Ca5O4Se in C2/m / r2SCAN meta-GGA (remark: doubtful) / hole effective mass mh* harmonically averaged over directions 0.596 m_0
4H-SiC in P63mc / rMGGAC / hole effective mass mh* harmonically averaged over directions 0.617 m_0 [observed: hole mass = 1 m_e (4H, 300 K)]
WS2 in P-6m2, at 4.5 GPa / LDA+SOC / hole effective mass mh* harmonically averaged over directions 0.816 m_0 [observed: WS2 (single layer, P63/mmc): hole mass = 0.4 m_e (monolayer, film, 110 K, ARPES)]
Li2CuAsS4 in I-42m / r2SCAN meta-GGA / hole effective mass mh* harmonically averaged over directions 1.228 m_0
monoclinic ordered LiSrAs₀.₇₅P₀.₂₅ in Pm, P = 3 GPa / r2SCAN meta-GGA / hole effective mass mh* harmonically averaged over directions 0.354 m_0
rhombohedral AcCuF₆ in R3̄m / r2SCAN meta-GGA (remark: not the ground state; doubtful) / hole effective mass mh* harmonically averaged over directions 1.559 m_0
monoclinic Sr₂SiH₈ in C2/m / OFR2 (remark: doubtful) / hole effective mass mh* harmonically averaged over directions 2.464 m_0
BaSrGeAs2 in P21, +1.5% biaxial strain in the (001) plane, other dimensions held / DFT (PBEsol) / hole effective mass mh* harmonically averaged over directions 0.685 m_0 / E_strained − E_unstrained 3.605 meV/atom / mean in-plane normal stress in the tension-positive convention 1.351 GPa
triclinic IFCl₂ in P1̄ / vdW-DF-C09 / hole effective mass mh* harmonically averaged over directions 2.482 m_0 / G_Hill 9.33 GPa / VRH Young's modulus 23.94 GPa / Poisson's ratio (Voigt–Reuss–Hill average) 0.283
Ga2S3 in I41md, +2% uniaxial strain along [001], other dimensions held / mTASK / hole effective mass mh* harmonically averaged over directions 0.777 m_0
Al7P2As3Sb2 in Cm / vdW-DF2 / hole effective mass mh* harmonically averaged over directions 0.319 m_0
coesite (SiO₂) in C2/c, +1.6% biaxial strain parallel to (010) / DFT (PBEsol) / hole effective mass mh* harmonically averaged over directions 4.178 m_0 / E_strained − E_unstrained 3.750 meV/atom / mean in-plane normal stress in the tension-positive convention 3.576 GPa
wolframite-type InVO4 in P2/c, +2.4% biaxial strain in the (001) plane / HLE17 / hole effective mass mh* harmonically averaged over directions 1.557 m_0
rhombohedral AgYIn₂I₆ in R3, same cell size and shape as KYIn₂I₆ / r2SCAN meta-GGA / hole effective mass mh* harmonically averaged over directions 1.488 m_0
C4H9NO4Se in Pc / r2SCAN+D3(BJ) / hole effective mass mh* harmonically averaged over directions 2.262 m_0
trigonal W₃Se₂Te₄ in P3m1, uniaxial strain ∥ [11̄00]: -1.6% / r2SCAN+rVV10 / hole effective mass mh* harmonically averaged over directions 0.651 m_0 / E_strained − E_unstrained 3.039 meV/atom / axial stress under uniaxial loading (tensile positive) -2.476 GPa
C22H12Te4 in P-1 / DFT-LDA (remark: doubtful) / hole effective mass mh* harmonically averaged over directions 2.428 m_0
monoclinic C₆F₆ in P2₁/c / r2SCAN+D3(BJ) / hole effective mass mh* harmonically averaged over directions 3.926 m_0
monoclinic LiO₂I in C2/c / AM05 (remark: doubtful: the gap is so narrow that the bands may be inverted) / hole effective mass mh* harmonically averaged over directions 0.572 m_0
monoclinic C₁₄H₈Se₂ in P2₁/c, +2% biaxial strain in (100), no Poisson relaxation / r2SCAN+rVV10 (remark: doubtful) / hole effective mass mh* harmonically averaged over directions 3.158 m_0
elpasolite Rb₂KYF₆ in Fm3̄m / DFT-LDA (remark: doubtful) / hole effective mass mh* harmonically averaged over directions 5.861 m_0
cubic MgZrCoIn in F4̄3m / DFT-LDA / hole effective mass mh* harmonically averaged over directions 1.109 m_0 / G_Hill 53.34 GPa / VRH Young's modulus 140.4 GPa / c11 171.5 GPa / c12 105.4 GPa
orthorhombic Ga₂STe₂ in Imm2, +1.5% biaxial strain parallel to (100) / r2SCAN meta-GGA / hole effective mass mh* harmonically averaged over directions 0.445 m_0 / E_strained − E_unstrained 2.526 meV/atom / mean in-plane normal stress in the tension-positive convention 1.001 GPa
monoclinic In₂Ti₂O₇ in C2/m / HLE17 / hole effective mass mh* harmonically averaged over directions 1.676 m_0
orthorhombic Na₂SnCl₄ in Cmmm, same cell size and shape as Na₂SnBr₄ / SCAN+rVV10 / hole effective mass mh* harmonically averaged over directions 2.326 m_0
trigonal BaNbSbO₆ in P312 / MS2 / hole effective mass mh* harmonically averaged over directions 2.298 m_0
KFeF6 in R-3 / WC (remark: doubtful) / hole effective mass mh* harmonically averaged over directions 4.861 m_0
trigonal ordered Ga₀.₈₇₅Al₀.₁₂₅S in P3m1, +2% biaxial strain parallel to (0001) / mBJ / hole effective mass mh* harmonically averaged over directions 1.105 m_0
tetragonal CClP in I4mm, P = 1.5 GPa / r2SCAN+D3(BJ) (remark: doubtful) / hole effective mass mh* harmonically averaged over directions 0.989 m_0
orthorhombic C₇BrF₄N in Pna2₁ / rVV10 (remark: doubtful) / hole effective mass mh* harmonically averaged over directions 3.009 m_0
monoclinic Mg₅SnSTeSe₄ in Cm / r2SCAN meta-GGA / hole effective mass mh* harmonically averaged over directions 0.430 m_0
rhombohedral PbIn₂SnO₆ in R3̄ / HLE17 (remark: doubtful) / hole effective mass mh* harmonically averaged over directions 1.650 m_0